* D03 Cu3Al: PBEsol (remark: without LO-TO splitting) highest phonon wavenumber at q = 0 (without LO–TO splitting) 298 cm^-1
* HfNbGe2 [P4/mmm]: r2SCAN ρ_0λ averaged over transport directions 13.32 10⁻¹⁶ Ω m², in-plane ρλ product 14.51 10⁻¹⁶ Ω m², out-of-plane (c-axis) ρλ product 11.45 10⁻¹⁶ Ω m², Poisson's ratio ν_H in the Hill approximation 0.303, polycrystalline longitudinal sound velocity 4.863 km/s, isotropic aggregate V_S 2.587 km/s
* YGa2 [P6/mmm]: vdW-DF-C09 DOS within ~0.2 eV of E_F 0.438 states/eV per atom, average Fermi velocity 6.138 10⁵ m/s
* zhangpeishanite (BaFCl), pressurized to 1.5 GPa: PBEsol modulus of rigidity (Hill average) 21.92 GPa, E_VRH 58.07 GPa, elastic modulus C11 85.90 GPa, elastic modulus C12 33.67 GPa, elastic modulus C13 45.04 GPa; vs lab value: BaFCl (P4/nmm) at ambient pressure: C11 = 71.9 GPa (sound velocities), C12 = 28.2 GPa (sound velocities), C13 = 31.9 GPa (sound velocities)
* CaGaSnH [P3m1]: PBEsol mass per unit volume 4.869 g/cm3, average distance from each atom to its closest neighbor 2.142 Å, cell length a 4.332 Å, cell length c 4.817 Å, avg. NN distance at the Ca site (3 neighbors) 2.504 Å; vs lab value: a = 4.385, c = 4.968 Å (diffraction)
* fluorite-type NbH2 [Fm-3m]: revPBE DOS within ~0.2 eV of E_F 0.330 states/eV per atom, average Fermi velocity 5.337 10⁵ m/s
* Hf2NbCN2 [P3m1]: PET-OMat-S (machine-learned potential) volume per atom 11.7 Å3/atom
* wurtzite InSb, relaxed from Cmc2_1: PET-OMAD-S (machine-learned potential) modulus of rigidity (Hill average) 19.27 GPa, E_VRH 50.66 GPa, energy relative to zinc blende 4.50 meV/atom, Poisson's ratio ν_H in the Hill approximation 0.315, empirical Vickers hardness estimate 2.910 GPa, polycrystalline longitudinal sound velocity 3.542 km/s; vs lab value: InSb (F-43m): shear modulus = 22.1 GPa (isotropic average of measured elastic constants), Knoop hardness = 2.2 GPa, longitudinal speed of sound = 3.7 km/s; InSb (sphalerite, F-43m): Poisson's ratio = 0.27; InSb (zincblende, F-43m): Young's modulus = 61.9 GPa (isotropic polycrystal average)
* Al3P2As [Imm2]: PBEsol volume per atom 21.2 Å3/atom
* B3N2As [I-4m2]: PBE volume per atom 8.3 Å3/atom
* Ba2MoWO8 [I-4]: PET-OMAD-S (machine-learned potential) isotropic aggregate V_S 2.073 km/s, Debye characteristic temperature from elastic data 271.4 K
* Nb2Zr2CN [P4mm], cell parameters taken from Nb2W2CN: PBEsol average distance from each atom to its closest neighbor 2.043 Å, average Zr-site bond length (first coordination sphere) 2.068 Å